Calculated properties

At the r2SCAN+D3(BJ)-ATM+SOC level, Pt2Cu5Ag [I4/mmm] shows a formation energy from the elements of -0.06 eV/atom.
According to MACE-MPA-0 (machine-learned potential), Al [P6/mmm] has a volume per atom of 16.9 Å3/atom. In the lab, Al (Fm-3m) shows a volume of 16.60 Å³/atom (diffraction).
According to PBEsol, NaLiMgTe₂ [P3m1] has a formation energy from the elements of -0.94 eV/atom.
According to MN12-L, half-Heusler ZrIrSb ((001)-plane biaxial strain: -1.2%) has a theoretical direct gap E_g,dir of 2.145 eV. When unstrained ZrIrSb (F-43m) is measured, the smallest direct gap is 1.9 eV (powder, diffuse reflectance).